DFT results

Crystal & Symmetry & System & Method & Remark & Result & expt. \\
\hline
YZnGa2 & P4/mmm & neutral Zn-on-Y antisite, 32-atom cell & LDA (VWN) & - & density of states within about 0.4 eV of the Fermi level 0.418 states/eV per atom & - \\
L10 AlMn & - & - & r2SCAN+rVV10 & - & density of states within about 0.4 eV of the Fermi level 0.522 states/eV per atom; spin polarisation near the Fermi level -40.11 %; largest spin moment on one atom 2.787 μB & AlMn (τ, P4/mmm): ordered moment 1.94 μB (for Mn) \\
ordered Si0.5Sn0.5 & #69 & - & PBEsol & - & density of states within about 0.4 eV of the Fermi level 0.159 states/eV per atom & - \\
Fe11Ge5 & #221 & - & r2SCAN & - & density of states within about 0.4 eV of the Fermi level 0.717 states/eV per atom; spin polarisation near the Fermi level -43.33 %; largest spin moment on one atom 2.853 μB & - \\
In3Ir & #136 & Al_{In} center (8-fold site), 1/24 substitution & PBEsol & - & density of states within about 0.4 eV of the Fermi level 0.294 states/eV per atom & - \\
In3Au4Sb & #139 & Ag_{In} center (site 1 of 2), 1/12 substitution & TM & doubtful & density of states within about 0.4 eV of the Fermi level 0.344 states/eV per atom & - \\
Cu4AgTi3 & #25 & - & AM05 & - & density of states within about 0.4 eV of the Fermi level 0.815 states/eV per atom & - \\
InPdPtY & #216 & Zn_{Pt} center, 1/8 substitution & HSE12s & - & density of states within about 0.4 eV of the Fermi level 0.398 states/eV per atom & - \\
rock-salt ScP & Fm-3m & neutral P vacancy, 32-atom cell & LDA & - & density of states within about 0.4 eV of the Fermi level 0.252 states/eV per atom & - \\
MoTi4Zr2N7 & #2 & V_{Ti}^{×} center (site 2 of 2), 42 atoms per supercell & HSEsol & - & density of states within about 0.4 eV of the Fermi level 0.297 states/eV per atom & - \\
ScPd2Ga & Fm-3m & Pb substituting for Ga, 6.25% Pb & HISS & - & density of states within about 0.4 eV of the Fermi level 0.338 states/eV per atom & - \\
AlNb2 & #140 & - & r2SCAN & - & density of states within about 0.4 eV of the Fermi level 0.661 states/eV per atom & - \\
ZrSnSe4 & - & Ga substituting for Sn in a sheet, 25% Ga & optB86b-vdW & - & density of states within about 0.4 eV of the Fermi level 0.389 states/eV per atom & - \\
AuMgBa & #187 & C_{i}^{×} center, 24 atoms per supercell & PBEsol & - & density of states within about 0.4 eV of the Fermi level 0.649 states/eV per atom & - \\
Fe3Co3Pt2Ni2 & Pm & - & PBEsol & - & density of states within about 0.4 eV of the Fermi level 0.950 states/eV per atom; spin polarisation near the Fermi level -46.76 %; largest spin moment on one atom 2.815 μB & - \\
MoHf20Ge11 & #38 & - & PBEsol & - & density of states within about 0.4 eV of the Fermi level 0.578 states/eV per atom & - \\
In3PdIrTi3 & #174 & Mn_{Ti} center, 1/9 substitution & PBEsol & - & density of states within about 0.4 eV of the Fermi level 0.728 states/eV per atom; spin polarisation near the Fermi level 1.20 %; net spin moment of the cell 3.864 μB; largest spin moment on one atom 3.622 μB & - \\
Ag2Cu & P-3m1 & - & HSE12s & - & density of states within about 0.4 eV of the Fermi level 0.227 states/eV per atom & - \\
In5TaTi6 & #65 & - & vdW-DF2 & - & density of states within about 0.4 eV of the Fermi level 0.968 states/eV per atom & - \\
FrCoF3 & P63/mmc & - & PBEsol & - & density of states within about 0.4 eV of the Fermi level 0.623 states/eV per atom; spin polarisation near the Fermi level -99.99 %; largest spin moment on one atom 2.585 μB & - \\
Hf2YBa3O9 & #164 & V_{Ba}^{×} center (site 2 of 2), 30 atoms per supercell & r2SCAN & - & density of states within about 0.4 eV of the Fermi level 0.859 states/eV per atom & - \\
fluorite PuO2 & - & F_{O} center, 1/16 substitution & r2SCAN & doubtful & density of states within about 0.4 eV of the Fermi level 0.821 states/eV per atom; spin polarisation near the Fermi level 100 % & - \\
Sb4AsTe7 & P-3m1 & Cl substituting for Te (site 4 of 4), 3.57% Cl & HSE06+D3(BJ) & - & density of states within about 0.4 eV of the Fermi level 0.324 states/eV per atom & - \\
Pt9Zn2Sn & P4/mmm & - & r2SCAN & - & density of states within about 0.4 eV of the Fermi level 0.670 states/eV per atom & - \\
Zn3NiZr4 & #123 & - & WC & - & density of states within about 0.4 eV of the Fermi level 0.794 states/eV per atom & - \\
CoZrSi & #62 & Hf_{Zr} center, 1/8 substitution & HSE06 & - & density of states within about 0.4 eV of the Fermi level 0.456 states/eV per atom & - \\
InCu4Ca & #216 & Sr_{Ca} center, 1/4 substitution & r2SCAN & - & density of states within about 0.4 eV of the Fermi level 0.417 states/eV per atom & - \\
Nb12InSb3 & Pmmm & - & MS0 & - & density of states within about 0.4 eV of the Fermi level 0.928 states/eV per atom & - \\
Co4YMg & #216 & - & LAK & - & density of states within about 0.4 eV of the Fermi level 0.835 states/eV per atom; spin polarisation near the Fermi level -46.73 %; largest spin moment on one atom 1.844 μB & ordered moment 1 μB (for Co, spontaneous magnetization per Co atom) \\
TaS2 & #136 & - & r2SCAN & - & density of states within about 0.4 eV of the Fermi level 0.473 states/eV per atom & - \\
Al5PdY & #123 & Ag_{Pd} center, 1/4 substitution & HSE06 & - & density of states within about 0.4 eV of the Fermi level 0.270 states/eV per atom & - \\
Al3Cu2 & #164 & - & vdW-DF-cx & - & density of states within about 0.4 eV of the Fermi level 0.264 states/eV per atom & - \\